We ran PBEsol on Ru3Zn2Si (space group Cmmm) and found that its electronic density of states near the Fermi level (within about 0.2 eV) is 0.961 states/eV per atom, its G_H is 87.79 GPa, its VRH-averaged elastic modulus E is 232.9 GPa, its Hill-averaged Poisson ratio is 0.327, its longitudinal wave speed c_L in a polycrystal is 5.866 km s⁻¹ and its transverse elastic wave velocity in the polycrystal is 2.977 km s⁻¹.
Measurements on Ir (Fm-3m) find a product of resistivity and mean free path of 3.8 10⁻¹⁶ Ω m² (film, 295 K, by Fuchs' model, Fuchs-Sondheimer fit of resistivity against thickness). We ran r²SCAN+rVV10 on fcc Ir and found that its electronic density of states near the Fermi level (within about 0.2 eV) is 0.885 states/eV per atom, its ⟨v_F⟩ is 8.084 10⁵ m/s, its Drude plasma energy ħω_p averaged over directions is 10.72 eV and its orientationally averaged ρλ figure of merit is 3.749 10⁻¹⁶ Ω m².
We ran LDA on orthorhombic TiPd martensite and found that its electronic density of states near the Fermi level (within about 0.2 eV) is 1.197 states/eV per atom and its ⟨v_F⟩ is 2.957 10⁵ m/s.
When CuAl3 (space group P-3m1, #164) is calculated with vdW-DF-cx, the electronic density of states near the Fermi level (within about 0.2 eV) is 0.306 states/eV per atom and the ⟨v_F⟩ is 10.92 10⁵ m/s.